{"compound": "Sc2Te3", "system": "As substituting for Te (6-fold site) in a sheet, 8.33% As", "method": "DFT-PBE", "remark": "doubtful: the moment doesn't fit the electron count, so bands are partly filled on this k-mesh", "calculated widest DOS gap near the Fermi level E_F [eV]": 0.309, "calculated E_gap (HOMO-LUMO) [eV]": 0.000}
{"compound": "monoclinic Ta3Ge4Si2", "space_group": "C2", "method": "DFT-PBEsol", "minimum atomic pair distance r_min [angstrom]": 2.593}
{"compound": "tetragonal Y2InN3", "space_group": "I4/mmm", "system": "V_N[0] (next to 4 In and 2 Y), pure-element reservoirs, 30-atom supercell", "method": "RPBE", "remark": "doubtful: it includes the strain energy of another functional's geometry", "formation energy E_f [eV]": 1.1}
{"compound": "rhombohedral Pb2SSe", "space_group": "R-3m", "method": "HSE06@PBE", "calculated E_gap [eV]": 0.6, "measured": "PbS0.5Se0.5 (alloy, Fm-3m): band gap = 0.33 eV (300 K)"}
{"compound": "monoclinic PtPdGeSi", "space_group": "P2_1/m", "method": "DFT-PBEsol", "density of states within about 0.2 eV of the Fermi energy [states/eV per atom]": 0.284}
{"compound": "rhombohedral CdSiN2", "space_group": "R3m", "method": "DFT-PBEsol", "V/N [Å3/atom]": 12}
{"compound": "pyrite-type palladium diarsenide", "system": "Au_Pd, 1-in-8 replacement", "method": "TPSS", "density of states within about 0.4 eV of the Fermi energy [states/eV per atom]": 0.276}
{"compound": "insizwaite (platinum dibismuthide)", "system": "V_Pt[0], supercell of 24 atoms", "method": "DFT-PBEsol", "mean outward relaxation of the nearest neighbours around the defect [angstrom]": -0.099, "maximum host-atom displacement [angstrom]": 0.131}
{"compound": "monoclinic Sn2S3Se", "space_group": "Cm", "method": "PBE+D3(BJ)", "cell parameter a [angstrom]": 13.37, "b lattice parameter [angstrom]": 3.707, "unit-cell parameter c [angstrom]": 6.410, "calculated density [g/cc]": 4.910, "average nearest-neighbor distance ⟨d_NN⟩ [angstrom]": 2.602, "angle β between the conventional lattice vectors a and c [degrees]": 118.5}
{"compound": "palladium(111) slab", "system": "film thickness 8.9 Å", "method": "DFT-PBEsol", "average nearest-neighbor distance ⟨d_NN⟩ [angstrom]": 2.739, "height difference between the highest and lowest nuclei in the film [angstrom]": 6.726, "minimum atomic pair distance r_min [angstrom]": 2.734}
{"compound": "trigonal Ba2TiNbS6", "space_group": "P-3m1", "method": "DFT-r2SCAN", "heat of formation [eV atom⁻¹]": -1.9}
{"compound": "trigonal Ga5AlP4As2", "space_group": "P3m1", "system": "Pb_Ga (site 3 of 5), 1-in-15 replacement", "method": "DFT (LDA)", "remark": "doubtful", "ΔE_sub [eV]": 1.4}
{"compound": "trigonal CoCu(10-10) slab", "space_group": "P-3m1", "system": "film thickness 8.7 Å", "method": "DFT-PBE", "density of states within about 0.2 eV of the Fermi energy [states/eV per atom]": 0.712, "electron spin polarization in an energy window around E_F [%]": -52.06, "largest atomic spin magnetic moment [Bohr magnetons]": 1.846}
{"compound": "orthorhombic Ge2SSe", "space_group": "Pmc2_1", "system": "two-dimensional structure, 4-layer-thick film", "method": "DFT (LDA)", "remark": "doubtful", "electron affinity [eV]": 4.3}
{"compound": "orthorhombic Ta2GaAl(110) slab", "space_group": "Pmmm", "system": "film thickness 7.0 Å", "method": "DFT-PBE", "remark": "doubtful: it includes the strain energy of another functional's geometry", "surface energy per unit area [J/m2]": 1.7}
{"compound": "Cr3Fe3Ir2", "space_group": "P-6m2", "method": "r2SCAN+SOC", "density of states within about 0.4 eV of the Fermi energy [states/eV per atom]": 0.958}
{"compound": "orthorhombic Cu2ClI(010) slab", "space_group": "Pmc2_1", "system": "film thickness 14.0 Å", "method": "DFT-PBE", "electron affinity [eV]": 4.0}
{"compound": "AlCu", "space_group": "P-6m2", "system": "(11-20) surface, 8.4 Å film", "method": "PET-MAD-S 1.6 (machine-learned potential)", "surface energy per unit area [J/m2]": 1.3}
{"compound": "monoclinic TaNbP2(010) slab", "space_group": "Cm", "system": "film thickness 5.0 Å", "method": "DFT-r2SCAN", "remark": "doubtful: it includes the strain energy of another functional's geometry", "surface energy per unit area [J/m2]": 2.9}
{"compound": "monoclinic Ge3Si3N8", "space_group": "Pm", "method": "DFT-HSE06", "calculated widest DOS gap near the Fermi level E_F [eV]": 5.092, "calculated E_gap (HOMO-LUMO) [eV]": 5.092}
{"compound": "MgHg3ZnTe5", "space_group": "Imm2", "method": "PET-OMat-S (machine-learned potential)", "G_Hill [GPa]": 14.44, "Hill-averaged Young's modulus [GPa]": 38.02, "ν_H": 0.316, "speed of sound (longitudinal, polycrystalline) [km s⁻¹]": 2.913, "transverse elastic wave velocity in the polycrystal [km s⁻¹]": 1.510, "Debye temperature Θ_D from the average sound velocity [K]": 154.0}
{"compound": "TaS2", "system": "sheet", "method": "DFT-PBEsol", "remark": "doubtful", "density of states within about 0.4 eV of the Fermi energy [states/eV per atom]": 0.605}
{"compound": "orthorhombic AuCuSn8", "space_group": "C222", "method": "PET-MAD-S 1.6 (machine-learned potential)", "compression modulus [GPa]": 54}
{"compound": "tetragonal FeNi2", "space_group": "I4/mmm", "method": "DFT-PBE", "remark": "without LO-TO splitting", "highest phonon wavenumber at q = 0 (without LO–TO splitting) [cm-1]": 280}